Computed values

Compound & Symmetry & System & Method & Remark & Result & expt. \\
\hline
HfNb2O8Ti(010) & Cmm2 & film 10.1 angstroms in thickness & r2SCAN+D3(BJ) & - & max. atomic spin moment ms 0.605 μB & - \\
CuNb2(101) & I4/mcm & film 9.5 angstroms in thickness & v2-sregTM & - & computed bandgap 0.0 eV & - \\
Ta2Nb2CN3 & P-3m1 & (11-20) surface, 4.6 Å film & r2SCAN+SOC & - & density of electronic states g(E) within roughly 0.2 eV on either side of the Fermi level 0.477 states/eV per atom & - \\
Ge2NbSi2W(100) & C2/m & film 16.3 angstroms in thickness & DFT-r2SCAN & - & E_surf 1.7 J/m2 & - \\
Pd & R-3m & (0001) surface, 6.8 Å film & DFT-PBEsol & - & E_surf 1.6 J/m2 & Pd (fcc, Fm-3m): mean surface energy = 2.1 J/m² \\
MoFe2Pt3 & P4/mmm & - & SevenNet-l3i5 (machine-learned potential) & - & formation energy per atom -0.2 eV/atom & - \\
InPdPtZr & F-43m & - & DFT-r2SCAN & - & formation energy per atom -0.9 eV/atom & - \\
Ag2BPd6 & Fm-3m & neutral B vacancy defect (VB), pure-element reservoirs, 36-atom supercell & DFT-r2SCAN & doubtful & formation enthalpy 1.6 eV & - \\
B2 AlFe & - & - & DFT-PBEsol & - & lattice parameter a 2.856 Å & a = 2.9 Å (CsCl type) \\
RuScK$_2$O$_6$ & Fm-3m & rubidium replacing potassium, 1 out of 8 & DFT-HSE06 & doubtful: it includes the strain energy of another functional's geometry & substitutional energy 0.4 eV & - \\
Sn3Ge2S2Se8 & P-3m1 & Cl substituting for S, 1 in 6 & rVV10 & - & substitutional energy -0.6 eV & - \\
Rb2KNiF6 & Fm-3m & - & DFT-r2SCAN & - & density of electronic states g(E) within roughly 0.4 eV on either side of the Fermi level 0.277 states/eV per atom; spin polarization P close to the Fermi level 99.92 %; max. atomic spin moment ms 0.946 μB & - \\
2H-Te2W & - & substitutional Ru on the W site (RuW), x_Ru = 12.5% & r2SCAN+rVV10 & - & lattice parameter a 3.550 Å; c lattice constant 14.13 Å; ⟨d⟩ from the doped site to its 6 NNs 2.676 Å; ΔV/V (per-atom volumes) 0.253 % & - \\
MgNi4Ti & F-43m & neutral Mg vacancy defect (VMg), 24-atom simulation cell & DFT (LDA) & - & density of electronic states g(E) within roughly 0.4 eV on either side of the Fermi level 0.881 states/eV per atom & - \\
Hf29Si18Sr & Cm & - & DFT (LDA) & - & density of electronic states g(E) within roughly 0.4 eV on either side of the Fermi level 0.512 states/eV per atom & - \\
MgO4Zn3 & P21/m & neutral Zn vacancy defect (VZn) (site 1 of 3), 32-atom simulation cell & DFT-r2SCAN & - & mean radial shift ⟨Δr⟩ of the defect's first neighbours (negative if inward) 0.120 Å; displacement d_max of the most displaced host atom 0.128 Å & - \\
Cl2N2S3 & P21 & two-dimensional (2D) nanosheet, 2L & r2SCAN+D4 & - & computed bandgap 1.4 eV & - \\
Se2Si & I-42d & - & MACE-MPA-0 (machine-learned potential) & - & elastic stiffness constant C44 21.43 GPa; νH 0.240; polycrystalline longitudinal sound velocity 3.359 km s⁻¹; S-wave velocity of the polycrystalline material 1.966 km s⁻¹; Debye temperature from elastic wave velocities 214.9 K & - \\
Co5Ti3 & Cmmm & substitutional Mo on the Ti site (MoTi) (8-fold site), 1 out of 12 & DFT-PBEsol & - & lattice parameter a 6.442 Å; unit cell dimension b 7.617 Å; c lattice constant 3.845 Å; ⟨d⟩ from the doped site to its 8 NNs 2.428 Å; ΔV/V (per-atom volumes) 0.324 % & - \\
GePt2SiTa2 & Pm & - & MACE-MPA-0 (machine-learned potential) & - & shear modulus (VRH average) 49.82 GPa; VRH-averaged elastic modulus E 135.4 GPa; mixing energy relative to TaPtGe and TaPtSi in the P21/m structure 8.922 meV per atom; νH 0.359; polycrystalline longitudinal sound velocity 3.948 km s⁻¹; S-wave velocity of the polycrystalline material 1.851 km s⁻¹ & - \\
AlGa4N2P3 & R3m & - & PET-OMAD-S (machine-learned potential) & - & shear modulus (VRH average) 51.12 GPa; VRH-averaged elastic modulus E 131.2 GPa; νH 0.283; theoretical Vickers hardness (Hv, empirical model) 7.719 GPa; polycrystalline longitudinal sound velocity 6.257 km s⁻¹; S-wave velocity of the polycrystalline material 3.440 km s⁻¹ & - \\
AuZnPd2In2 & Cm & - & DFT-r2SCAN & - & volume per atom 17 Å³/atom & - \\
AlRh2Ta & - & film, in (110) orientation,, thickness ≈ 10 Å, Sn substituted for the outermost Al & DFT-r2SCAN & - & WF 4.5 eV & - \\
GeMn3 & Pm-3n & - & DFT-HSE06 & doubtful & bulk modulus B0 68 GPa & GeMn3 (hexagonal kagome, antiferromagnetic, P63/mmc): bulk modulus = 65.9 GPa (single crystal, 300 K, resonant ultrasound spectroscopy) \\
BaO6PbSn2 & Pmm2 & neutral native Ba interstitial (Ba_i), pure-element reservoirs, 40-atom supercell & DFT-HSE06 & doubtful: it includes the strain energy of another functional's geometry & formation enthalpy 5.8 eV & - \\
PbTe3Tl4 & I4/mcm & - & DFT-HSE06 & - & computed max. energy gap near EF 0.414 eV; computed HOMO-LUMO gap 0.414 eV & band gap = 0.19 eV (tetragonal, single crystal, ellipsometry / UV-vis diffuse reflectance) \\
Ca2O4Pt & Cmmm & neutral Ca vacancy defect (VCa), 28-atom simulation cell & HISS & - & computed max. energy gap near EF 2.137 eV; computed HOMO-LUMO gap 0.832 eV; total spin magnetic moment of the cell 2 μB; max. atomic spin moment ms 0.448 μB & - \\
La2Pd2ZnSn & Pmc21 & - & rev-vdW-DF2 & doubtful: it includes the strain energy of another functional's geometry & mixing energy relative to LaPdZn and LaPdSn in the Pnma structure 19.50 meV per atom & - \\
N6Sc5Zr & C2/m & substitutional O on the N site (ON) (site 2 of 2), 1 out of 18 & DFT-PBEsol & - & substitutional energy -2.4 eV & - \\
hexagonal BCdLiO3 & - & substitutional Ga on the Cd site (GaCd), 1 out of 6 & DFT-r2SCAN & - & lattice parameter a 8.207 Å; c lattice constant 3.313 Å; ⟨d⟩ from the doped site to its 5 NNs 1.965 Å; ΔV/V (per-atom volumes) -0.698 % & - \\
AsIn2N(110) & Pmc21 & film 13.5 angstroms in thickness & BEEF-vdW & doubtful: it includes the strain energy of another functional's geometry & E_surf 0.5 J/m2 & - \\
NiBiSe & P213 & (001) surface, 6.1 Å film & PET-OMat-S (machine-learned potential) & - & E_surf 0.4 J/m2 & - \\